Simulation summary

formula  space group  system  expt.  theory  remark  top zone-centre optical mode [1/cm]
SiGe  R3̄m  under uniaxial strain of +3% in the [112̄0] direction  Si0.5Ge0.5 (diamond-type random alloy, Fd-3m): highest zone-centre phonon = 490 cm⁻¹ (film, 300 K, Raman scattering)  PBE  without LO-TO splitting  460